r²SCAN+SOC run on rhombohedral BaBiISr in #160 finished: harmonic mean of the directional hole effective masses = 0.399 mₑ
r²SCAN run on tetragonal Au8FeMnSc2 in #139 finished: formation enthalpy = -0.48 eV atom⁻¹
r²SCAN run on orthorhombic Ir2Zr in #65 finished: V/N = 16.2 Å3/atom; vs expt.: Ir2Zr (Fd-3m): volume = 16.61 Å³/atom (diffraction)
WC run on hexagonal NiSbY in #194, on the lattice of YNiAs finished: net spin moment = 0.00 Bohr magnetons per atom
r²SCAN run on tetragonal AlGaN4Sc2 in #82 finished: formation enthalpy = -1.45 eV atom⁻¹
r²SCAN run on tetragonal InN4ScY2 in #99 finished: cell length a = 3.378 Å, lattice parameter c = 9.437 Å, ρ_calc = 6.068 g/cm3, mean nearest-neighbour distance = 2.287 Å, minimum first-shell coordination distance d_min of Sc = 2.222 Å, distance from Sc to its farthest first-shell neighbor = 2.389 Å
r²SCAN run on AgTaW2Mo4 in P4/mmm finished: resistivity ρ at 300 K = 24.8 μΩ·cm
GGA-PBEsol run on rhombohedral Ba4MgS5 in #166 finished: formation enthalpy = -1.95 eV atom⁻¹
MS-B86bl run on monoclinic HfNa2S3SeZn in #8 finished: harmonic mean of the directional hole effective masses = 1.441 mₑ
vdW-DF3-opt2 run on MgIrGa in I4mm, +2% biaxial strain in the (001) plane finished: density of states within about 0.2 eV of the Fermi energy = 0.503 states/eV per atom, mean carrier speed at the Fermi energy = 3.657 10⁵ m/s, E(ε) − E(0) = 5.854 meV per atom, average in-plane stress (tensile positive) = 3.051 GPa
MS-PBEl run on orthorhombic Ir5W3 in #38 finished: formation enthalpy = -0.34 eV atom⁻¹
r²SCAN run on rhombohedral Cu3Ir4 in #146 finished: V/N = 13.2 Å3/atom
GGA-PBEsol run on trigonal C2Ge3Sn in #156, -0.8% biaxial strain in the (0001) plane (remark: without LO-TO splitting) finished: maximum zone-center phonon frequency (no LO-TO splitting) = 639 cm-1
AM05 run on orthorhombic BrClCsCu in #63 finished: V/N = 30.4 Å3/atom
r²SCAN run on TaAl4 in I4/m finished: ρ_calc = 6.003 g/cm3, mean nearest-neighbour distance = 2.701 Å, cell length a = 6.540 Å, lattice parameter c = 3.737 Å, average of the 12 shortest interatomic distances from the Ta site = 2.817 Å
PET-OMat-S (machine-learned potential) run on orthorhombic Al2AsP in #26 finished: orientation-averaged phonon thermal conductivity at 300 K = 39.06 W/mK, Tr(κL)/3 at 300 K with zero isotopic mass variance = 39.06 W/mK
r²SCAN run on CaMo2O4 in I41/amd, +2.4% uniaxial strain along [100] finished: theoretical minimum direct energy gap = 0.837 eV
r²SCAN run on rhombohedral AgCuMo3Ti3 in #146 finished: formation enthalpy = 0.07 eV atom⁻¹
PET-MAD-S 1.6 (machine-learned potential) run on tetragonal Pt2SnSrTi in #119 finished: C44 = 32.13 GPa, Poisson's ratio (Hill) = 0.354, longitudinal wave speed cL in a polycrystal = 3.828 km s⁻¹, polycrystalline transverse sound velocity = 1.817 km s⁻¹, θD from elastic constants = 218.1 K
SevenNet-l3i5 (machine-learned potential) run on tetragonal Ag2CuGeS4 in #82 finished: Voigt–Reuss–Hill shear modulus = 12.58 GPa, modulus of elasticity (Hill average) = 35.25 GPa, C11 = 71.06 GPa, C12 = 59.70 GPa, C13 = 52.96 GPa, C33 = 65.23 GPa
rVV10 run on trigonal S4Se2Ti2Zr in #156 finished: C33 = 45.61 GPa, C44 = 11.59 GPa, Poisson's ratio (Hill) = 0.244
WC run on orthorhombic Cu2GePd3 in #65 finished: theoretical bandgap = 0.00 eV
GW (G0W0 from HSE06) run on orthorhombic antimony triselenide in #62 finished: theoretical bandgap = 1.46 eV; vs expt.: band gap = 1.2 eV (orthorhombic)
HSE run on rhombohedral AgBa2P in #166 (remark: without LO-TO splitting) finished: maximum zone-center phonon frequency (no LO-TO splitting) = 200 cm-1
r²SCAN run on cubic Co2GaZn in #225 (remark: without LO-TO splitting) finished: maximum zone-center phonon frequency (no LO-TO splitting) = 265 cm-1
optB88-vdW run on YScZr in I4mm finished: formation enthalpy = 0.06 eV atom⁻¹
MS-B86bl run on rhombohedral sodium nitrate in #155 finished: V/N = 14.2 Å3/atom; vs expt.: NaNO3 (R-3c): volume = 12.69 Å³/atom (diffraction)
HISS+SOC run on La4O4BrClI2 in I4mm finished: theoretical bandgap = 4.97 eV
PET-MAD-S 1.6 (machine-learned potential) run on rhombohedral AuH2Na in #166 finished: C44 = 5.79 GPa, Poisson's ratio (Hill) = 0.373, longitudinal wave speed cL in a polycrystal = 2.307 km s⁻¹, polycrystalline transverse sound velocity = 1.038 km s⁻¹, θD from elastic constants = 144.0 K
SCAN run on cubic aluminum monotelluride in #225, +1.5% uniaxial strain along [001], other dimensions held finished: density of states within about 0.2 eV of the Fermi energy = 0.424 states/eV per atom, mean carrier speed at the Fermi energy = 10.21 10⁵ m/s, E(ε) − E(0) = 1.598 meV per atom, axial stress under uniaxial loading (tensile positive) = 1.494 GPa
r²SCAN run on L21 Co2CrIn, on the lattice of TiCo2In finished: mean nearest-neighbour distance = 2.620 Å, average of the 8 shortest interatomic distances from the Cr site = 2.620 Å
r²SCAN run on tetragonal AsBiGa2 in #122, on the lattice of Al2AsBi finished: softest optical mode frequency at q = 0 (negative if unstable) = 50.19 cm-1